Computed values

## rubidium cadmium trichloride (RbCdCl₃) (space group P6₃/mmc, #194), +0.75% biaxial strain in the (10-10) plane
TASK results
calculated band gap: 5.68 eV

## Na₂CdI₄ (space group Cmmm, #65)
PBEsol+D3(BJ) results
remark: without LO-TO splitting
maximum zone-center phonon frequency (no LO-TO splitting): 189 1/cm

## Ag₂InAlTe₂Se₂ (space group P1, #1)
HSE06 results
ΔE_f: -0.55 eV per atom

## Sn3MgO4 (space group Amm2)
r2SCAN+rVV10 results
remark: without LO-TO splitting
maximum zone-center phonon frequency (no LO-TO splitting): 583 1/cm

## MgScAu₂ (space group Fm3̄m, #225)
HSE06 results
DOS near E_F (about ±0.2 eV): 0.417 states/eV per atom
Fermi velocity averaged over the Fermi surface: 8.926 10⁵ m/s

## calcium zirconium trioxide (CaZrO₃) (space group R3c, #161)
PBEsol0 results
calculated direct band gap: 6.909 eV
Hill-averaged shear modulus G_H: 83.73 GPa
VRH Young's modulus: 215.0 GPa
C11: 310.2 GPa
C12: 134.7 GPa
C13: 105.4 GPa
experiment: CaZrO3 (Pnma): Young's modulus 180 GPa (ceramic)

## MgZn₃O₄ (space group Cmmm, #65)
rigid-ion Morse (force field) results
cell volume per atom: 9.2 Å^3/atom

## Sr₂HfPtO₆ (space group C2/m, #12)
r2SCAN+D3(BJ)-ATM results
ΔE_f: -2.74 eV per atom

## Rb₄SeTe (space group R3̄m, #166)
r²SCAN results
static dielectric constant: 5.7

## Cd₃S₂Se (space group C2, #5)
HISS+SOC results
calculated band gap: 1.66 eV

## Cd₄Hg₂S₄TeSe (space group P1, #1), +4.5% biaxial strain in the (001) plane
r²SCAN results
longest Cd–X distance (X = first-shell neighbor): 2.854 Å
lattice strain Δd/d_0 of the (001) planes: -3.974 %

## CaSF (space group C2/m, #12)
SOGGA results
cell volume per atom: 17.2 Å^3/atom

## YGaN₂ (space group P4̄m2, #115)
r²SCAN results
ΔE_f: -1.00 eV per atom

## LaScO3 (space group R3c)
r²SCAN results
cell volume per atom: 13.3 Å^3/atom
experiment: LaScO3 (Pnma): volume 13.31 Å³/atom (diffraction)

## VFe4AlSi2 (space group R-3m), -2.25% biaxial strain in the (10-10) plane
r²SCAN results
remark: without LO-TO splitting
maximum zone-center phonon frequency (no LO-TO splitting): 428 1/cm

## MgMoN₂ (space group P6₃/mmc, #194), +3% biaxial strain in the (10-10) plane
PBEsol results
E_strain: 28.89 meV per atom
average in-plane normal stress (+ tensile, − compressive): 15.27 GPa

## SrScAu₂Ga₂ (space group P3̄m1, #164)
r²SCAN results
softest optical mode frequency at q = 0 (negative if unstable): 63.56 1/cm

## Ti₆InGaN₂ (space group Fm3̄m, #225)
LAK results
ΔE_f: -0.90 eV per atom

## ZrSiC₂ (space group P3m1, #156), +2.4% biaxial strain in the (0001) plane
WC results
calculated band gap: 0.92 eV

## Zr₃S₃Se₂Te (space group Cm, #8), -0.75% biaxial strain in the (001) plane
r2SCAN+D3(BJ) results
E_strain: 1.282 meV per atom
average in-plane normal stress (+ tensile, − compressive): -1.037 GPa

## Sr₂Mg₂SiGe (space group P4mm, #99), -2.25% uniaxial strain along [110]
PET-OMAD-S (machine-learned potential) results
E_strain: 3.246 meV per atom
σ (uniaxial, tension positive): -1.950 GPa

## scandium monotelluride (ScTe) (space group P6₃/mmc, #194)
PET-OMat-S (machine-learned potential) results
remark: without LO-TO splitting
maximum zone-center phonon frequency (no LO-TO splitting): 211 1/cm

## CuAl₄InO₈ (space group R3m, #160)
r2SCAN+D3(BJ) results
softest optical mode frequency at q = 0 (negative if unstable): 87.86 1/cm

## Cu₂GaIn₃ (space group P4̄m2, #115)
r²SCAN results
bulk resistivity × MFP, c direction: 9.916 10⁻¹⁶ Ω m²

## SrPtZnAl₂ (space group I4mm, #107)
r²SCAN results
DOS near E_F (about ±0.2 eV): 0.497 states/eV per atom

## W₂MoC₂Si (space group Amm2, #38)
PBEsol results
cell volume per atom: 12.0 Å^3/atom

## MoPt₂Co (space group P4/mmm, #123)
HSE06 results
Debye temperature from elastic constants: 383.7 K

## Hf4SnC2Se (space group P-6m2)
MS1 results
calculated band gap: 0.00 eV

## Zr₂Cd (space group I4/mmm, #139)
PET-OMAD-S (machine-learned potential) results
remark: without LO-TO splitting
maximum zone-center phonon frequency (no LO-TO splitting): 168 1/cm

## HfTi₃N₄ (space group Pmmm, #47)
PET-OMAD-S (machine-learned potential) results
cell volume per atom: 9.9 Å^3/atom

## ScCa₂BiO₆ (space group R3, #146), +2.25% shear strain between [0001] and [11-20]
PET-OMat-S (machine-learned potential) results
E_strain: 1.405 meV per atom
shear stress: 1.458 GPa

## BaSr2Ga (space group P4/mmm)
HSE06 results
softest optical mode frequency at q = 0 (negative if unstable): 37.72 1/cm